Calculated properties

compound  space group  case  theory  remark  result  lab value
B2MnW2  Pbam  -  PBE  -  net spin moment 0.00 μB per atom  -
Ag12SbSn3  Pmm2  -  PET-OMat-S (machine-learned potential)  -  bulk modulus K 74 GPa  -
GeMoSi5W2  Cm  -  r2SCAN  -  min. Mo–1NN distance 2.590 Å; longest Mo–neighbour distance in the first coordination sphere 2.651 Å  -
NaSi5  P-42_1m  -  PET-OMat-S (machine-learned potential)  -  heat of formation 0.16 eV/atom  -
ordered Ba0.5Sr0.5TiO3  Imm2  under biaxial strain of +1.5% in the (001) plane  PBEsol  -  atomic volume 12.5 Å^3/atom  -
ordered Mg0.5Hg0.5Se  P-4m2  -  CHGNet 0.3.0 (machine-learned potential)  -  isotropic shear modulus μ (Hill approximation) 5.90 GPa; Hill Young's modulus EH 16.89 GPa; elastic modulus C11 55.43 GPa; elastic modulus C12 31.01 GPa; elastic modulus C13 37.66 GPa; elastic modulus C33 48.86 GPa  -
monoclinic AlGaO3  -  +3% axial strain along [010] at fixed cross-section  PBE  -  energy difference ΔE with respect to the unstrained lattice 9.335 meV atom⁻¹; applied uniaxial stress (σ > 0 for tension) 9.705 GPa  -
14H-carborundum  P3m1  under biaxial strain of -1.5% in the (10-10) plane  PBE  -  atomic volume 10.2 Å^3/atom  unstrained SiC (P3m1): volume 10.35 Å³/atom (diffraction)
indium(II) telluride (InTe)  -  sheet, cell parameters taken from InSe  PBE+D4  -  directional harmonic mean hole mass ⟨1/mh*⟩⁻¹ 0.206 m₀  -
ordered W0.5Mo0.5O3  P4mm  -  PBE  doubtful: it includes the strain energy of another functional's geometry  heat of formation -2.02 eV/atom  -
O6Pb2SnTi  Pmm2  -  optB88-vdW  -  CBM effective mass 0.55 m₀  -
CaMgB8  Pmn21  -0.5% biaxial strain in the (001) plane  PET-OMat-S (machine-learned potential)  -  atomic volume 9.4 Å^3/atom  -
ordered Hf0.5Zr0.5GeO4  I-4  -  PBE  -  CBM effective mass 0.77 m₀  -
As3GaIn2  P3m1  -  WC  -  atomic volume 26.4 Å^3/atom  -
ordered ZnSn0.5Ge0.5O3  C2/m  -  HSE06@PBE  -  calculated bandgap 3.34 eV  -
HfTi2NiSi4  Pm  -  PET-OMat-S (machine-learned potential)  without LO-TO splitting  highest optical phonon frequency at Γ 421 1/cm  -